Pt6NiIrSi8 (Cm, #8); revTPSS (remark: doubtful: it includes the strain energy of another functional's geometry); formation energy referenced to the Cm phases of Pt3NiSi4 and Pt3IrSi4: 1.024 meV per atom
silver bifluoride (R-3m, #166); LDA (remark: doubtful: it includes the strain energy of another functional's geometry); ΔHf: -1.36 eV per atom
Ta2NbN3 (10-10) surface (P-62m, #189), 18.0 Å thin film; PBEsol; surface energy σ: 3.53 J/m²
TiNbC2 (11-20) surface (R-3m, #166), 6.2 Å thin film; rSCAN (remark: doubtful: it includes the strain energy of another functional's geometry); surface energy σ: 3.61 J/m²
InGaSe2 (P3m1, #156), 2D form, 1 ML; PET-OMat-S+D3(BJ) (machine-learned potential); cleavage energy Ecl: 0.30 J/m²
6R-CaSi2 (R-3m), As substituting for Si (site 1 of 2), 1 in 16; PBE; electronic density of states near the Fermi level (within about 0.4 eV): 0.219 states/eV per atom
zinc selenide (I-4m2, #119), In on the Zn site, 6.25% In-doped, under -1% (001) epitaxial strain; PBE; cell spin magnetic moment: 0.926 μ_B; maximum spin magnetic moment on a single atom: 0.135 μ_B
TiVC2 (R-3m, #166); PET-OMat-S (machine-learned potential); ΔHf: -0.69 eV per atom
IrSbS (100) surface (Pmn21, #31), 11.5 Å thin film; PBE; work function Φ: 5.02 eV
Si3H (P-3m1, #164), 2D form, 1 ML; rev-vdW-DF2; cleavage energy Ecl: 0.21 J/m²
CoNiB2 (110) surface (Amm2, #38), 4.1 Å thin film; PBEsol; electron affinity (EA): 5.37 eV
zinc-blende GaP (F-43m); PBE+D3; volume per atom: 20.9 A^3/atom [experimental value: volume 20.24 Å³/atom (diffraction)]
CdO (F-43m), In substituting for Cd, 1 in 16; PBEsol+D3 (remark: doubtful: it includes the strain energy of another functional's geometry); ΔE_sub: -1.66 eV
α-lithium nitride, C on the N site, +1% biaxial strain in the (0001) plane, 1/8 doping; PBE+D3 (remark: doubtful: it includes the strain energy of another functional's geometry); ΔE_sub: 3.85 eV
Mo6RuNi (Pm-3, #200), Pt on the Ni site, 1/4 substitution; PBEsol; electronic density of states near the Fermi level (within about 0.4 eV): 1.093 states/eV per atom
CsRbPtI6 (F-43m); PBEsol; transverse elastic wave velocity in the polycrystal: 1.039 km s⁻¹; θD from elastic constants: 101.5 K
Ag2BrCl (P4/mmm); PBE; density ρ: 5.847 g cm⁻³; average nearest-neighbor distance: 2.850 angstrom; average distance between Cl and its 6 nearest neighbours: 2.865 angstrom; average distance between Br and its 6 nearest neighbours: 2.865 angstrom
Pb3ZrTi2O9 (P4mm), neutral Ti vacancy (site 2 of 2), 30-atom cell, from the pure elements; PBE; defect formation enthalpy ΔHf: 12.03 eV
CoNiAl2 (100) surface (Pmma, #51), 6.1 Å thin film; PBEsol; computed E_gap: 0.00 eV
MgCd2SeTe2 (P3m1, #156), neutral vacant Mg site, cell size N_atoms = 24; PBE; average outward displacement of the defect's nearest neighbors: -0.024 angstrom; largest host-atom relaxation distance: 0.299 angstrom
InGaSSe (R3m, #160), neutral vacant S site, cell size N_atoms = 28; HSE06@PBE; computed max. energy gap near EF: 1.011 eV; computed ε(lowest unoccupied) − ε(highest occupied): 1.011 eV
SnGeSb4Te8 (Cm, #8); r2SCAN (remark: doubtful: it includes the strain energy of another functional's geometry); ΔHf: -0.11 eV per atom
NiAs-type manganese selenide, Co on the Mn site, 1/18 substitution; PBE (remark: doubtful: the moment doesn't fit the electron count, so bands are partly filled on this k-mesh); computed ε(lowest unoccupied) − ε(highest occupied): 0.000 eV
FeB-type YPt (010) surface (Pnma, #62), 9.0 Å thin film; r2SCAN; electronic density of states near the Fermi level (within about 0.2 eV): 0.564 states/eV per atom
TaSiAs (P4/nmm), (100) surface, 8.8 Å film; PBE; average nearest-neighbor distance: 2.590 angstrom; slab thickness between the outermost nuclei: 7.085 angstrom; separation of the closest pair of atoms: 2.479 angstrom
cassiterite (tin dioxide), (001)-oriented surface, 6.5 Å thin film; r²SCAN+rVV10; electron affinity (EA): 6.10 eV [experimental value: SnO2 (P42/mnm): electron affinity 4.8 eV]
Ni2MnIn (Fm-3m); PBEsol; volume per atom: 13.2 A^3/atom [experimental value: volume 14.01 Å³/atom (diffraction)]
hexagonal gadolinium oxide (0001) surface, 11.7 Å thin film; PBEsol; electron affinity (EA): 2.86 eV [experimental value: Gd2O3 (Ia-3): electron affinity 2.5 eV]
InGaAl2O6 (R3, #146), neutral native Al interstitial, cell size N_atoms = 40; PBE; largest host-atom relaxation distance: 0.893 angstrom
InScZnO4 (R3m); LDA; unit-cell parameter a: 3.361 angstrom; unit-cell parameter c: 26.04 angstrom
ferroelectric orthorhombic hafnium oxide (100) surface, 5.2 Å thin film; HSE06@PBE; computed E_gap: 5.85 eV [experimental value: bulk HfO2 (monoclinic, P21/c): band gap 5.7 eV]
Hg3Bi2S2Cl8 (C2/m, #12); SCAN; electron effective mass m*: 1.47 m0